Simulation summary

DFT (PBEsol) gives Nb2MoNi (Fm-3m, #225) (remark: without LO-TO splitting) a top zone-centre optical mode of 227 cm-1.
DFT (r2SCAN) gives K7Li5Sb4O16 (P2, #3) (remark: without LO-TO splitting) a top zone-centre optical mode of 672 cm-1.
MACE-MPA-0+D3(BJ) (machine-learned potential) predicts that CaZrTi2O7 (C2, #5) (remark: without LO-TO splitting) has a top zone-centre optical mode of 804 cm-1.
PET-OMat-S (machine-learned potential) predicts that LaCoGeN (P4/nmm, #129) (remark: without LO-TO splitting) has a top zone-centre optical mode of 568 cm-1.
DFT (PBEsol) predicts that KCNS (Pbcm, #57) (ε_[100] = +1%, uniaxial) (remark: without LO-TO splitting) has a top zone-centre optical mode of 2060 cm-1.
DFT (PBEsol) gives cubic Laves phase PuRu2 (remark: without LO-TO splitting) a top zone-centre optical mode of 284 cm-1.
DFT (PBEsol) gives B4 MgSe (-2.25% [1-100] uniaxial strain, lateral dimensions fixed) (remark: without LO-TO splitting) a top zone-centre optical mode of 300 cm-1.
DFT (r2SCAN) predicts that InAl2Sb3 (Imm2, #44) (applied [010]–[100] shear of +0.75%) (remark: without LO-TO splitting) has a top zone-centre optical mode of 311 cm-1.
DFT (PBEsol) gives Pt7Ni5 (Pmm2, #25) (remark: without LO-TO splitting) a top zone-centre optical mode of 262 cm-1.
DFT (r2SCAN) gives Cu2SiSeS2 (Cc) (remark: without LO-TO splitting) a top zone-centre optical mode of 518 cm-1.
MACE-MPA-0 (machine-learned potential) predicts that UPt4Sn (F-43m, #216) (remark: without LO-TO splitting) has a top zone-centre optical mode of 222 cm-1.
rVV10 predicts that C18H10F2N2 (P2_1/c, #14) (remark: without LO-TO splitting) has a top zone-centre optical mode of 3448 cm-1.
hybrid DFT (HSE06) predicts that FePt2Co (Pmmm, #47) (remark: without LO-TO splitting) has a top zone-centre optical mode of 235 cm-1.
DFT (r2SCAN) predicts that InV4NiSe8 (F-43m) (remark: doubtful; without LO-TO splitting) has a top zone-centre optical mode of 272 cm-1.
PET-OMat-S (machine-learned potential) predicts that PbMn2N3 (Cmcm, #63) (remark: without LO-TO splitting) has a top zone-centre optical mode of 731 cm-1.
Experiment gives unstrained SiSe2 (bulk chain structure of edge-sharing tetrahedra, Ibam) a highest zone-centre phonon of 515 cm⁻¹ (Raman). DFT (LDA) gives orthorhombic SiSe2 (Ibam, #72) (+3% equibiaxial strain in (001), other strain components zero) (remark: without LO-TO splitting) a top zone-centre optical mode of 505 cm-1.
r2SCAN+D3(BJ) predicts that C12H9NOS2 (P2_1/c, #14) (P = 2 GPa) (remark: without LO-TO splitting) has a top zone-centre optical mode of 3305 cm-1.
SevenNet-0 (machine-learned potential) predicts that Ni12SnSi3 (P4/mmm, #123) (remark: without LO-TO splitting) has a top zone-centre optical mode of 281 cm-1.
rev-vdW-DF2 gives Ga2TeSe (P3m1) (remark: without LO-TO splitting) a top zone-centre optical mode of 282 cm-1.
DFT (PBEsol) gives Ba2AgCuTe2F2 (P-4m2, #115) (remark: without LO-TO splitting) a top zone-centre optical mode of 240 cm-1.
EAM (force field) gives Co3Cu2Ni (C2/m, #12) (remark: without LO-TO splitting) a top zone-centre optical mode of 307 cm-1.
DFT (PBEsol) predicts that CoNiAs (P4/nmm, #129) (remark: without LO-TO splitting) has a top zone-centre optical mode of 343 cm-1.
DFT (PBEsol) predicts that SiGe3 (P-4m2, #115) (remark: without LO-TO splitting) has a top zone-centre optical mode of 392 cm-1.
DFT (PBEsol) gives Cd2Zn4S3Se3 (P3m1, #156) (remark: without LO-TO splitting) a top zone-centre optical mode of 321 cm-1.
PET-OMAD-S (machine-learned potential) gives Ag2SiSSe2 (Cmc21) (remark: without LO-TO splitting) a top zone-centre optical mode of 459 cm-1.
EAM (force field) predicts that WMo6 (C2/m) (remark: without LO-TO splitting) has a top zone-centre optical mode of 281 cm-1.
MACE-MPA-0+D3(BJ) (machine-learned potential) predicts that Ba2Ag2Te2Se (C2/m, #12) (remark: without LO-TO splitting) has a top zone-centre optical mode of 160 cm-1.
MACE-MPA-0 (machine-learned potential) gives SrCa2Pt9 (R-3m) (remark: without LO-TO splitting) a top zone-centre optical mode of 198 cm-1.
vdW-DF2 gives TiTcPtAl (F-43m, #216) (remark: without LO-TO splitting) a top zone-centre optical mode of 285 cm-1.
DFT (PBEsol) gives Hf4GaS8 (F-43m) (remark: without LO-TO splitting) a top zone-centre optical mode of 353 cm-1.
DFT (PBEsol) gives V5MnNi4 (P4/mmm) (remark: without LO-TO splitting) a top zone-centre optical mode of 330 cm-1.
DFT (PBEsol) gives Na3SbO4 (I-43m, #217) (remark: without LO-TO splitting) a top zone-centre optical mode of 681 cm-1.